First-principles data

Sc4N2Se3 (C2/m), (010) surface, t_film = 5.5 Å by HSE06 -> electron affinity 3.20 eV
CsHg2GaSe4 (cesium mercury gallium selenide), film with its surfaces parallel to the (001) planes, with a thickness of about 9 Å, orientation given in the ordered crystal's own axes by HSE06 -> electron affinity 3.55 eV
Ga3B2P3Sb2 (R3m), (11-20) surface, 3.8 Å film by PBEsol -> electron affinity 4.03 eV
Ca2MgS3 (calcium magnesium sulfide) (Immm), (001) surface, t_film = 11.6 Å by PBEsol -> electron affinity 1.87 eV
InGa3N2Sb2 (R3m), (11-20) surface, t_film = 5.7 Å by HSE06 -> electron affinity 4.41 eV
zirconium diselenide (R-3m), two-dimensional crystal, 2L by HSE06+D3 -> electron affinity 5.09 eV [experimental value: ZrSe2 (P-3m1): electron affinity = 5.02 eV ((001) face, photoemission threshold minus known band gap)]
BaAgBiTe3 (barium silver bismuth telluride) (P21/m), (010) surface, t_film = 9.0 Å by r2SCAN+rVV10 -> electron affinity 3.54 eV
ZnAlSbTe (R3m), (11-20) surface, t_film = 8.7 Å by LDA -> electron affinity 3.86 eV
In4GaAs5 (indium gallium arsenide) (I-4), (100) surface, t_film = 9.5 Å by PBEsol -> electron affinity 3.98 eV
Hf2SnSSe5 (Cm), two-dimensional crystal, 2L by rVV10 -> electron affinity 5.88 eV
AlSiO3, film with its surfaces parallel to the (10-10) planes, about 8 Å thick, orientation given in the ordered crystal's axes, with selenium in place of the outermost oxygen by r2SCAN -> electron affinity 2.48 eV
SrScCuSeTe2 (Cmcm), (110) surface, t_film = 4.0 Å by PBEsol -> electron affinity 3.92 eV
Sr2CoTcO6 (strontium cobalt technetium oxide) (I4/m), (100) surface, t_film = 8.2 Å by HSE06 (remark: not the ground state) -> electron affinity 4.02 eV
WN2 (P6422), (10-11) surface, 11.9 Å film by PBEsol -> electron affinity 4.94 eV
MgCd4Se2Te3 (Cm), (010) surface, t_film = 6.7 Å by HSE06 -> electron affinity 3.55 eV
HfTeSe4, two-dimensional crystal by HISS -> electron affinity 4.57 eV
iridium diphosphide (P21/c), (010) surface, t_film = 11.6 Å by r2SCAN -> electron affinity 5.08 eV
In2Ga2STe5 (Cm), (010) surface, t_film = 6.2 Å by optPBE-vdW (remark: doubtful: the cells may differ in a second way, such as a distortion that only some of them made, so their differences needn't come from the stated change) -> electron affinity 4.20 eV
SrYCuS3 (strontium yttrium copper sulfide) (P21/m), (010) surface, t_film = 3.9 Å by HSE06 -> electron affinity 2.62 eV
Cu2CdGeSeTe3 (Cm), (010) surface, t_film = 4.3 Å by r2SCAN -> electron affinity 4.21 eV
SnSi2Ge3 (C2/m), (100) surface, H-passivated thin film, t = 17.2 Å by HSEsol -> electron affinity 3.64 eV
Cs2SnHg2Te4 (cesium tin mercury telluride) (C2/m), (010) surface, t_film = 9.4 Å by PBEsol -> electron affinity 3.32 eV
lead metastannate (C2/m), (110) surface, t_film = 12.7 Å by PBEsol -> electron affinity 3.47 eV
TiS2 (P63mc), sheet, 3 layers by r2SCAN (remark: doubtful: the smearing may have much effect on the result) -> electron affinity 5.83 eV
H2HgNCl (Pmma), sheet, 2 layers by LDA -> electron affinity 6.55 eV
Fr4OCl2 (I4/mmm), (100) surface, t_film = 14.5 Å by BLYP -> electron affinity 1.60 eV
LaCuO3 (lanthanum copper oxide) (Ama2), (010) surface, t_film = 12.7 Å by HSE06 -> electron affinity 3.62 eV
CuCdAlS3 (copper cadmium aluminum sulfide) (Cm), (010) surface, t_film = 3.8 Å by r2SCAN+D3(BJ)-ATM -> electron affinity 3.37 eV
PbGe2Br6, neutral lead-on-germanium antisite defect in a sheet, supercell of 27 atoms by PBEsol -> electron affinity 4.19 eV
BaMo2F8 (barium molybdenum fluoride) (Immm), (010) surface, t_film = 12.5 Å by WC (remark: not the ground state) -> electron affinity 3.93 eV
LaYO4 (lanthanum yttrium oxide) (Cm), (010) surface, t_film = 7.9 Å by r2SCAN -> electron affinity 0.81 eV
USb2O6 (C2/m), two-dimensional crystal, layer number N = 1 by LDA -> electron affinity 4.39 eV